First-principles data

We ran hybrid DFT (HSE06) on Cu2ZnGeS2Te2 (space group C2) and found that its volume per atom is 23 Å3/atom. We ran DFT-PBEsol on Na2SiSe3 (space group P21/c) and found that its heat of formation is -0.8 eV atom⁻¹. We ran GAM on FrAg2CuTe2 (space group C2/m) (remark: doubtful: it relaxed to a cell whose proportions differ from the given one's by over 8%) and found that its polycrystalline shear wave velocity is 1.112 km s⁻¹ and its Debye temperature from elastic constants is 106.1 K. When BaAu2 (space group P6/mmm) is calculated with WC, the D(E) averaged from about 0.2 eV below to about 0.2 eV above EF is 0.314 states/eV per atom and the average Fermi velocity is 7.056 10⁵ m/s. We ran PBEsol+SOC on TiCo (space group Pm-3m) (-2.4% uniaxial strain along [111]) and found that its D(E) averaged from about 0.2 eV below to about 0.2 eV above EF is 1.182 states/eV per atom and its maximum absolute local orbital moment is 0.025 μ_B. When Hg2CdTe3 (space group P-3m1) is calculated with DFT (LDA), the K0 is 63 GPa. We ran PET-OMat-S (machine-learned potential) on Pt4CuZn3 (space group I4/mmm) (-1.5% biaxial strain in the (110) plane) and found that its energy relative to the unstrained structure is 5.414 meV per atom and its avg. in-plane stress (+ = tension) is -4.064 GPa. We ran rVV10 on TaSn3SSe7 (space group P3m1) and found that its heat of formation is -0.4 eV atom⁻¹. When Nb4Cu3 (space group I4/mmm) is calculated with PET-OMAD-S (machine-learned potential), the lowest optical-branch frequency at the BZ center (negative for an imaginary mode) is 60.35 1/cm. When C28H22O2S4 (space group P21/c) (at 3 GPa) is calculated with DD-r²SCANH, the calculated lowest direct band-gap energy E_dir is 2.089 eV. When MnFePd3Ni3 (space group C2/m) is calculated with DFT (r2SCAN), the D(E) averaged from about 0.2 eV below to about 0.2 eV above EF is 0.564 states/eV per atom, the spin polarization near EF is -52.89 %, the Hill-averaged shear modulus GH is 87.39 GPa, the Hill-averaged Young's modulus is 226.3 GPa, the largest local magnetic moment (spin contribution) is 3.971 μ_B and the Poisson's ratio from the Hill-averaged bulk and shear moduli is 0.295. We ran PET-MAD-S 1.6 (machine-learned potential) on LaCu3Al2 (space group P6/mmm) and found that its K0 is 95 GPa. We ran AM05 on zinc telluride (ZnTe) (space group P6422) and found that its calculated lowest direct band-gap energy E_dir is 0.443 eV. In the lab, ZnTe (F-43m) shows a band gap of 2.26 eV (bulk). When W2S (space group C2/m) is calculated with DFT (r2SCAN), the heat of formation is -0.1 eV atom⁻¹. When YSc2Te3 (space group P-3m1) is calculated with hybrid DFT (HSE06) (remark: doubtful: it includes the strain energy of another functional's geometry), the heat of formation is -1.3 eV atom⁻¹. When ZrCoGe (space group Pnma) (-0.5% biaxial strain in the (001) plane) is calculated with hybrid DFT (HSE06), the volume per atom is 15 Å3/atom. We ran GFN1-xTB (tight binding) on 1T-niobium(IV) selenide and found that its calculated E_gap is 0.0 eV. In the lab, NbSe2 (2H, P63/mmc) shows a band gap of 0 eV (a metal, no gap). When gallium orthoniobate (GaNbO4) (space group C2/m) is calculated with DFT (r2SCAN) (remark: doubtful), the directional harmonic mean hole mass ⟨1/mh*⟩⁻¹ is 2.320 m_0. When 1T-platinum disulphide (+4.5% shear strain between [11-20] and [0001]) is calculated with rVV10, the calculated E_gap is 0.3 eV. As measured, unstrained PtS2 (P-3m1) has a band gap of 0.95 eV (layer-type structure). We ran DFT (r2SCAN) on Pt2In3 (space group P-3m1) (-3% uniaxial strain along [0001]) and found that its volume per atom is 20 Å3/atom. We ran LAK on TaNb2Cr4Mo (space group Pmmm) (remark: doubtful: it includes the strain energy of another functional's geometry) and found that its heat of formation is 0.5 eV atom⁻¹. When antiperovskite tetramanganese nitride is calculated with DFT (r2SCAN), the C44 is 67.13 GPa, the largest local magnetic moment (spin contribution) is 3.968 μ_B, the Poisson's ratio from the Hill-averaged bulk and shear moduli is 0.295, the polycrystalline longitudinal elastic wave velocity vl is 5.478 km s⁻¹, the polycrystalline shear wave velocity is 2.952 km s⁻¹ and the Debye temperature from elastic constants is 421.1 K. As measured, Mn4N (Pm-3m) has an ordered moment of 3.7 μB (for Mn, 300 K, corner Mn site, neutron diffraction). When V5Ge3 (space group P63/mcm) (+3% biaxial strain in the (0001) plane) is calculated with DFT (r2SCAN) (remark: doubtful), the volume per atom is 15 Å3/atom. In experiments on unstrained V5Ge3 (P63/mcm), the volume is 14.23 Å³/atom (diffraction). We ran WC on SrAg2Sn3 (space group P6/mmm) and found that its D(E) averaged from about 0.2 eV below to about 0.2 eV above EF is 0.360 states/eV per atom. We ran DFT-PBEsol on CsK2Cr3Te6 (space group C2/m) (spins alternating (100) planes) and found that its volume per atom is 29 Å3/atom. We ran SevenNet-0 (machine-learned potential) on Ir2AgCu4 (space group R3m) and found that its volume per atom is 14 Å3/atom. We ran r²SCAN+D3(BJ) on C8H6IN (space group P-1) and found that its calculated E_gap is 3.3 eV. We ran mBEEF on LaMn2 (space group Fd-3m) (remark: not the ground state) and found that its volume per atom is 22 Å3/atom. We ran hybrid DFT (HSE06) on Ag2CdGeSe3Te (space group Cm) (-1% uniaxial strain along [100]) and found that its calculated E_gap is 0.8 eV. When InB3PBi3 (space group Pmm2) is calculated with PET-OMAD-S (machine-learned potential), the Hill-averaged shear modulus GH is 37.30 GPa, the Hill-averaged Young's modulus is 94.74 GPa, the Poisson's ratio from the Hill-averaged bulk and shear moduli is 0.270, the polycrystalline longitudinal elastic wave velocity vl is 3.827 km s⁻¹, the polycrystalline shear wave velocity is 2.148 km s⁻¹ and the Debye temperature from elastic constants is 259.3 K. When Ca3Al3Sn2VO14 (space group P321) is calculated with hybrid DFT (HSE06), the calculated density is 4.139 g/cm³, the mean nearest-neighbour distance is 1.890 Å, the lattice parameter a is 8.173 Å, the length of lattice vector c is 4.948 Å and the average nearest-neighbor distance at the 6-coordinate V site is 1.888 Å. We ran DFT (r2SCAN) on Mg2Cd2HgTe5 (space group Cm) and found that its minimum distance from Cd to its nearest neighbors is 2.837 Å and its longest Cd–X distance (X = first-shell neighbor) is 2.846 Å.